Crystal & Symmetry & Case & Theory & Remark & Result & experiment \\
\hline
cubic ThSn3 & Pm-3m & constrained to the ThRh3 lattice & SevenNet-0 (machine-learned potential) & - & G_Hill 81.37 GPa; polycrystalline Young's modulus (Hill) 216.5 GPa; c11 241.3 GPa; c12 198.0 GPa; c44 180.3 GPa; ν (Hill average) 0.330 & - \\
rhombohedral AlIn3O6 & R3 & - & r2SCAN+rVV10 & - & calculated lowest direct bandgap 2.276 eV & - \\
monoclinic Pt2SSe3 & P2/m & [010] axis strained uniaxially by -3% & optB88-vdW & doubtful: the average over energy may be far from the value at the Fermi level itself, and can even change the other way & DOS within ~0.4 eV of E_F 0.222 states/eV per atom & - \\
tetragonal NiCu3Al4 & P4/mmm & -1.5% (110) biaxial strain & PBE & - & DOS within ~0.2 eV of E_F 0.214 states/eV per atom & - \\
tetragonal K2InGaSe4 & I-42m & - & PBEsol & - & c13 9.35 GPa; c33 80.61 GPa; c44 11.27 GPa; ν (Hill average) 0.253; polycrystalline longitudinal elastic wave velocity v_l 3.128 km s⁻¹; v_t (polycrystal) 1.800 km s⁻¹ & - \\
rhombohedral RbYS2 & R-3m & - & HSE06 & - & calculated lowest direct bandgap 4.036 eV & - \\
rock-salt magnesium selenide & - & - & PBEsol & - & calculated band gap 1.77 eV & MgSe (zincblende, F-43m): band gap = 4.0 eV \\
hexagonal-diamond germanium & P63/mmc & P = 1.5 GPa & r2SCAN & without LO-TO splitting & ω_max(Γ) 305 cm-1 & Ge (4-layer polytype, P63/mmc) at ambient pressure: highest zone-centre phonon = 299 cm⁻¹ (powder, Raman) \\
3R-molybdenum(IV) sulfide & - & P = 1 GPa & GFN1-xTB (tight binding) & doubtful: it relaxed to a cell whose proportions differ from the given one's by over 8%; without LO-TO splitting & ω_max(Γ) 407 cm-1 & MoS2 (P63/mmc) at ambient pressure: highest zone-centre phonon = 470 cm⁻¹ (300 K, infrared reflectivity) \\
TiW & Cmmm & - & PET-OMAD-S (machine-learned potential) & without LO-TO splitting & ω_max(Γ) 235 cm-1 & - \\
tetragonal HfZr3O8 & P-4m2 & -3% (001) biaxial strain & PBE & - & mean in-plane stress (negative in compression) -17.58 GPa & - \\
tetragonal Ge2Sn2SeTe3 & P4/mmm & - & LDA & - & average volume per atom 26.9 Å3/atom & - \\
hexagonal titanium monoaluminide & P-6m2 & -1.6% (11-20) biaxial strain & LDA & - & DOS within ~0.2 eV of E_F 1.285 states/eV per atom; mean carrier speed at the Fermi energy 2.893 10⁵ m/s & - \\
SC16 gallium(III) arsenide & - & - & PET-OMat-S+D3(BJ) (machine-learned potential) & - & G_Hill 39.17 GPa; polycrystalline Young's modulus (Hill) 97.59 GPa; c11 116.7 GPa; c12 37.65 GPa; c44 38.92 GPa; ν (Hill average) 0.246 & GaAs (F-43m): shear modulus = 47 GPa (polycrystal, 298 K), Young's modulus = 118 GPa, Poisson's ratio = 0.24 \\
monoclinic GePb2O6 & C2 & - & PBEsol & - & ΔE_f -1.12 eV/atom & - \\
orthorhombic HfWTi2O8 & Cmmm & - & rSCAN & doubtful: the run may have ended in a false, metastable or unconverged electronic or spin state & net magnetic moment μ 0.06 Bohr magnetons per atom & - \\
tetragonal Ba3TaTi2O9 & P4/mmm & [100] axis strained uniaxially by -3% & PBE & - & largest on-site spin moment 0.172 μB; strain energy 10.75 meV atom⁻¹; uniaxial stress σ (positive in tension) -8.628 GPa & - \\
Ga2B3P5 & Imm2 & +2.4% uniaxial strain along [001], other dimensions held & PBEsol & - & calculated lowest direct bandgap 0.719 eV & - \\
Ti2SiGe & P2/m & - & PBE & - & average volume per atom 15.4 Å3/atom & - \\
triclinic Si11GeN16 & P1 & [001] axis strained uniaxially by -2% & GFN1-xTB (tight binding) & - & strain energy 3.386 meV atom⁻¹; uniaxial stress σ (positive in tension) -4.666 GPa & - \\
KLaZr2O6 & P4/mmm & - & PBEsol & - & unit-cell parameter a 4.093 Å; lattice parameter c 8.306 Å; D_calc 5.446 g/cc; nearest-neighbor distance averaged over all atoms 2.217 Å & - \\
trigonal In2GaAsSb2 & P3m1 & [1-100] axis strained uniaxially by +2% & PBE & - & strain averaged over the two transverse directions -0.522 % & - \\
PbTiO3 & Amm2 & - & PBE & - & unit-cell parameter a 3.913 Å; lattice constant b 5.694 Å; lattice parameter c 5.852 Å; D_calc 7.719 g/cc; nearest-neighbor distance averaged over all atoms 1.986 Å; shortest Pb nearest-neighbour distance 2.435 Å & PbTiO3 (P4mm): density = 7.9 g/cm³ (single crystal) \\
AlGaP2 & P3m1 & - & PBE & doubtful & electron effective mass m* 0.29 mₑ & - \\